Task: estimate the MACE-MPA-0 (machine-learned potential) result for hexagonal TaScN2 in P63/mmc, No. 194.
Answer: energy of formation -1.71 eV/atom

Task: estimate the r²SCAN+SOC result for the (110) surface plane of half-Heusler PdMgSb (d_slab = 11.1 Å).
Answer: work function 4.38 eV

Q: What does SCAN+rVV10 give for rhombohedral PtCoF6 in R-3, No. 148?
A: The largest spin moment on one atom is 2.740 μB.

Task: estimate the optB86b-vdW result for the (100) surface plane of orthorhombic CrB (d_slab = 8.7 Å).
Answer: density of states within about 0.2 eV of the Fermi level 0.820 states/eV per atom

Task: estimate the HSE03 result for monoclinic InBa2SbSe5 in P21, No. 4.
Answer: calculated widest gap near the Fermi level 1.310 eV and calculated gap between filled and empty levels 1.310 eV
Measurements on InBa2SbSe5 (orthorhombic) find a band gap of 1.92 eV.

Q: What does MACE-MPA-0+D3(BJ) (machine-learned potential) give for trigonal ZnSrO2 in P3121, No. 152?
A: The elastic constant C44 is 30.36 GPa, the Poisson's ratio (Hill average) is 0.361, the longitudinal speed of sound in a polycrystal is 5.172 km/s, the transverse speed of sound in a polycrystal is 2.413 km/s and the elastic Debye temperature is 324.9 K.

Q: What does HSE12s give for the (11-20) surface plane of trigonal TcCs2F6 in P-3m1, No. 164 (d_slab = 12.4 Å)?
A: The calculated band gap is 0.00 eV.

Q: What does OFR2 give for a neutral H_i center in hexagonal Sn3Sc5 in P63/mcm, No. 193 (32-atom supercell)?
A: The density of states within about 0.4 eV of the Fermi level is 0.690 states/eV per atom.

Q: What does mBEEF give for a neutral V_Si center in monoclinic Ba2SiSe5 in Cm, No. 8 (vs. pure elements, 32 atoms/cell) (remark: doubtful: it includes the strain energy of another functional's geometry)?
A: The defect formation energy is 3.38 eV.

Q: What does WC give for hexagonal AlNi5 in P-62m, No. 189?
A: The density of states within about 0.4 eV of the Fermi level is 1.526 states/eV per atom, the spin polarisation near the Fermi level is -11.07 % and the largest spin moment on one atom is 0.119 μB.

Task: estimate the HSE12 result for the (10-10) surface plane of hexagonal AgF in P63/mmc, No. 194 (d_slab = 7.9 Å).
Answer: calculated band gap 1.86 eV
Experimentally, bulk AgF (Fm-3m) has a band gap of 2.8 eV (4.8 K).

Q: What does rVV10 give for a sheet of SbAt3 in R-3 (3 layers)?
A: The ionization energy is 5.77 eV.

Q: What does r²SCAN give for the (100) surface of Pd2In3 in P4/mbm (3.6 Å film)?
A: The work function is 4.34 eV.

Task: estimate the PBEsol result for ThCd2 in P6/mmm.
Answer: volume 24.3 Å³/atom

Task: estimate the HSE06 result for tetragonal CuAg2 in P4/nmm, No. 129 (remark: doubtful: it includes the strain energy of another functional's geometry).
Answer: energy of formation 0.04 eV/atom

Task: estimate the r²SCAN+SOC result for an As_N center (site 3 of 7) in trigonal Al2Ga6N7P in P3m1, No. 156 (As doping level: 14.3%).
Answer: density of states within about 0.4 eV of the Fermi level 0.067 states/eV per atom